First-principles data

When $\mathrm{V_{In}}^{×}$ (site 1 of 2) in bixbyite In$_2$O$_3$ (space group Ia$\bar{3}$) (40-site supercell, μ_O at the O-rich limit) is calculated with MACE-MPA-0+D3(BJ) (machine-learned potential), the defect formation energy is 3.59 eV. We ran DFT-PBEsol on Ta$_2$VC$_3$ (space group I4/mmm) and found that its DOS near E$_F$ (about ±0.4 eV) is 0.421 states/eV per atom, its Voigt–Reuss–Hill shear modulus is 221.3 GPa, its VRH-averaged elastic modulus E is 542.0 GPa, its C$_{11}$ is 641.1 GPa, its C$_{12}$ is 252.9 GPa and its C$_{13}$ is 121.8 GPa. We ran PET-OMAD-S+D3(BJ) (machine-learned potential) on a (110) slab of tetragonal AgInSe$_2$ (6.6 Å thick) and found that its γ$_{surf}$ is 0.55 J m-2. When a two-dimensional crystal of ordered GaTe$_{0.5}$Se$_{0.5}$ (space group R3m) (4-layer) is calculated with HSE06@PBE, the computed E$_g$ (direct) is 0.998 eV. Experimentally, GaTe0.5Se0.5 (alloy, monoclinic, C2/m) has a band gap of 1.8 eV (nanostructure, photoluminescence). We ran DFT (LDA) on a (0001) slab of D019 Mg$_3$Sn (5.1 Å thick) and found that its γ$_{surf}$ is 0.63 J m-2. We ran EAM (force field) on a (001) slab of MoSi2-type FeAl$_2$ (12.7 Å thick) and found that its γ$_{surf}$ is 1.11 J m-2. We ran DFT-PBE on the (110) surface of B2 HfCo (space group Pm-3m) (6.7 Å film) and found that its mean NN distance is 2.639 Å, its slab thickness between the outermost nuclei is 4.464 Å and its minimum distance between any two atoms is 2.544 Å. We ran DFT-r2SCAN on $\mathrm{Br_{S}}$ in cubic CdS (space group F$\bar{4}$3m) (1 out of 16) and found that its computed largest eigenvalue gap in the neighborhood of the Fermi level is 1.266 eV and its computed HOMO-LUMO gap is 0.000 eV. As measured, undoped CdS (zincblende, F-43m) has a band gap of 2.4 eV (300 K, direct).